Simulation summary

Q: What does PET-MAD-S 1.6 (machine-learned potential) give for ordered Cd0.5Zn0.5Te in P-4m2 (-0.8% strain applied along the [001] axis)?
A: The ΔE vs. the undeformed cell is 0.200 meV/atom and the uniaxial stress (+ tensile, − compressive) is -0.259 GPa.

Q: What does PBE0@PBE give for ordered Sn0.75Si0.25O2 in Cmmm (under biaxial strain of +3% in the (100) plane)?
A: The calculated smallest direct gap is 3.018 eV.

Q: What does DFT (LDA) give for O8SiTiZr2 in Pmm2 (remark: doubtful)?
A: The me* is 1.87 m_e.

Task: estimate the DFT-PBEsol result for NV in Fm-3m (at 9 gigapascals).
Answer: cell volume per atom 8 Å^3/atom
Measurements on NV (Fm-3m) at ambient pressure find a volume of 8.79 Å³/atom (diffraction).

Task: estimate the DFT-PBEsol result for Ag5In4Sn in Cm (+2% biaxial strain in the (010) plane).
Answer: cell volume per atom 21 Å^3/atom

Q: What does DFT-PBE give for AgAlS2 in P3m1 (remark: doubtful)?
A: The me* is 0.38 m_e.

Q: What does PW91 give for CN3Ta2W2 in P3m1?
A: The N(E) within ~0.2 eV of EF is 0.248 states/eV per atom.

Task: estimate the DFT-r2SCAN result for N3Ti2Zr in Immm (under biaxial strain of -1% in the (001) plane).
Answer: cell volume per atom 10 Å^3/atom

Task: estimate the DFT-r2SCAN result for Mo2Nb2W in R-3m (under biaxial strain of -2% in the (0001) plane).
Answer: cell volume per atom 16 Å^3/atom

Task: estimate the DFT-PBE result for ClCs2F in R-3m.
Answer: formation enthalpy -2.3 eV atom⁻¹

Task: estimate the DFT-PBE result for ZnMn2Te4 in Fd-3m (-0.75% biaxial strain in the (111) plane).
Answer: lattice parameter along the a axis 11.46 angstrom, mass density 6.057 g/cc, mean nearest-neighbor separation 2.687 angstrom, smallest first-neighbour distance of zinc 2.655 angstrom, longest Zn–neighbour distance in the first coordination sphere 2.661 angstrom and strain perpendicular to the (111) plane 0.600 %
Experimentally, unstrained ZnMn2Te4 (spinel, Fd-3m) has a = 11 Å (sample contains ZnTe and unknown impurity, X-ray diffraction).

Q: What does DFT-PBE give for V4Si3Sb5 in P-4m2?
A: The lattice parameter along the a axis is 3.676 angstrom and the c is 15.69 angstrom.